{"formula": "HZO", "sg": "Pc", "case": "(010)-oriented surface, 10.0 Å film", "xc": "HSE06@PBE", "calculated smallest direct gap [eV]": 5.402}
{"formula": "zirconium diselenide", "sg": "P2₁/c", "case": "(100)-oriented surface, 12.8 Å film", "xc": "LDA", "ionisation energy [eV]": 5.71, "experimental value": "ZrSe2 (P-3m1): ionisation energy = 6.12 eV (single crystal, (001) face, photoemission)"}
{"formula": "MnPtSb", "sg": "F-43m", "case": "(110)-oriented surface, 6.5 Å film", "xc": "PBE", "remark": "doubtful: it includes the strain energy of another functional's geometry", "E_surf [J/m2]": 0.98}
{"formula": "SrCu2Sb2", "sg": "P4/nmm", "case": "(100) surface, 6.9 Å film", "xc": "PBE", "E_surf [J/m2]": 0.57}